First-principles data

When Cu2SnBi (P-6m2) is calculated with r2SCAN, the volume is 20.1 Å³ per atom. When SrMn2N3 (Cmcm) (-1.5% (010) biaxial strain) is calculated with r2SCAN, the volume is 13.6 Å³ per atom. We ran SevenNet-0 (machine-learned potential) on Cu3TeO3F3 (R3) and found that its volume is 12.6 Å³ per atom. When ScAgHfS4 (Imma) is calculated with HSE06, the volume is 21.9 Å³ per atom. We ran PBEsol on MgIn3 (Pm-3m) and found that its volume is 23.9 Å³ per atom. We ran r2SCAN on andalusite (Al2SiO5) and found that its volume is 10.7 Å³ per atom. As measured, it has a volume of 10.70 Å³/atom (298 K, diffraction). When Ca2N2Br (C2/c) is calculated with PBEsol, the volume is 17.6 Å³ per atom. We ran r2SCAN on TaNb3Co4P4 (Pm) and found that its volume is 12.6 Å³ per atom. We ran Stillinger-Weber (force field) on HgCdSTe (R3m) (+1% biaxial strain in the (0001) plane) and found that its volume is 29.5 Å³ per atom. We ran r2SCAN on BaSrZn2Sn2 (P-3m1) (-2.4% (0001) biaxial strain) and found that its volume is 29.1 Å³ per atom. When Ti3Ni3PtSb4 (Cm) is calculated with PBEsol, the volume is 18.7 Å³ per atom. When Nb3MoAs6 (Cm) (P = 6 GPa) is calculated with r2SCAN, the volume is 17.8 Å³ per atom.